First-principles data

Zn$_{2}$MgO$_{3}$ (Cmc2$_{1}$) by r2SCAN+rVV10 → formation energy from the elements -2.08 eV/atom
BiSbO$_{4}$ (Pnna) by r2SCAN → mean atomic volume 13.5 Å³/atom [lab value: BiSbO4 (C2/c): volume 12.86 Å³/atom (293 K, diffraction)]
Nb3Se3S (P63/m) by r2SCAN → formation energy from the elements -1.11 eV/atom
NbSe4 (P4/mcc) by r2SCAN+rVV10 → mean atomic volume 22.4 Å³/atom
BeZnGe$_{2}$N$_{4}$ (Pc) by G0W0 with spin-orbit coupling → computed energy band gap 4.25 eV
(10$\bar{1}$) Sc$_{6}$As$_{5}$Te surface (C2/m) by r2SCAN+rVV10 → surface energy σ 0.82 J/m^2
(001) NiSr$_{2}$Si surface (Amm2) by RPBE → ΔE$_{ads}$(CO) at the RPBE level -1.80 eV
Hf3TaN (Pm-3m) by r2SCAN → formation energy from the elements -0.76 eV/atom